First-principles data

trigonal strontium calcium arsenide SrCa2As2 (space group P-3m1), (0001) plane strained biaxially by -1.2% / PBEsol / computed minimum vertical band gap: 1.784 eV
rhombohedral potassium rhodium selenide KRhSe2 (space group R-3m), same cell size and shape as RbRhSe2 / evGW0@r2SCAN / computed minimum vertical band gap: 1.673 eV
orthorhombic copper germanium sulphide (space group Imm2), -1.2% [001] uniaxial strain / HSE06 (remark: doubtful) / computed minimum vertical band gap: 0.727 eV [experiment: unstrained Cu2GeS3 (Cc): band gap = 1.59 eV (exciton photoluminescence)]
tetragonal cesium potassium calcium phosphide CsKCa2P2 (space group P4mm) / DD-r2SCANH / computed minimum vertical band gap: 2.964 eV
trigonal KMgPCl6 (space group P312), (10-10) plane strained biaxially by +1.2% / PBEsol0 / computed minimum vertical band gap: 4.823 eV
trigonal HfTiSi2C4 (space group P3m1) / HSE06 / computed minimum vertical band gap: 1.835 eV / harmonic mean of the directional hole effective masses: 1.820 m₀
tetragonal strontium platinum hydride Sr2PtH4 (space group I4/mmm), (001) plane strained biaxially by +2% / r2SCAN+D3(BJ) / computed minimum vertical band gap: 1.615 eV
trigonal KGeSb (space group P3m1) / WC / computed minimum vertical band gap: 0.269 eV
orthorhombic Sc2S2Te (space group Immm), (100) plane strained biaxially by +3% / GW (G0W0@HSE06) / computed minimum vertical band gap: 2.727 eV
rhombohedral yttrium scandium indium nitride Y3Sc2In2N7 (space group R-3m) / HSE06 / computed minimum vertical band gap: 2.199 eV
rhombohedral Y2CBr2 (space group R-3m), strained +2.4% in shear between [11-20] and [0001] / HSE06+D3 / computed minimum vertical band gap: 1.701 eV / strain-induced change in total energy: 0.202 meV/atom / tangential stress: 0.108 GPa
tetragonal Rb4SeTe (space group P4/mmm) / GW (G0W0@r2SCAN) / computed minimum vertical band gap: 3.481 eV
monoclinic LuAs2P (space group Pm) / HSE06 (remark: doubtful) / computed minimum vertical band gap: 0.534 eV
tetragonal lutetium molybdenum oxide Lu2MoO6 (space group I-42m) / TM / computed minimum vertical band gap: 3.535 eV
monoclinic In3AlSbPAs2 (space group Cm) / HISS / computed minimum vertical band gap: 0.860 eV / harmonic mean of the directional hole effective masses: 0.160 m₀
orthorhombic tricarbon disulfide (space group Cmce), P = 1 GPa / r2SCANh / computed minimum vertical band gap: 2.531 eV
tetragonal rubidium lithium zinc sulfide RbLiZnS2 (space group I-4m2) / PBEsol+D3 / computed minimum vertical band gap: 2.587 eV
CsKAg2ZrS4 (space group P2), -1.2% biaxial strain in the (010) plane / HSE06 / computed minimum vertical band gap: 3.483 eV
wurtzite magnesium selenide, (10-10) plane strained biaxially by -1.5% / LMBJ / computed minimum vertical band gap: 4.020 eV [experiment: unstrained MgSe (zinc blende, F-43m): band gap = 4.05 eV (300 K)]
tetragonal rubidium potassium lithium selenide RbKLi2Se2 (space group P4mm) / DD-r2SCANH / computed minimum vertical band gap: 4.537 eV
fluorite-type strontium dichloride, biaxially strained by +2.4% in the (111) plane, cell otherwise fixed / TASK / computed minimum vertical band gap: 7.901 eV [experiment: unstrained SrCl2 (Fm-3m): band gap = 7.5 eV]
rhombohedral tungsten molybdenum oxide WMoO6 (space group R3m) / revPBE0 / computed minimum vertical band gap: 4.391 eV / shear modulus (VRH average): 19.89 GPa / Young's modulus (Voigt–Reuss–Hill average): 56.56 GPa / c11: 188.7 GPa / c12: 100.4 GPa / c13: 79.29 GPa
orthorhombic tin(IV) oxide (space group Ibam), P = 6 GPa / HSE06+D3 / computed minimum vertical band gap: 2.435 eV [experiment: SnO2 (P42/mnm) at ambient pressure: band gap = 3.47 eV (298 K)]
tetragonal cadmium orthosilicate (space group I-42d), same cell size and shape as Zn2SiO4 / HSE06 / computed minimum vertical band gap: 3.476 eV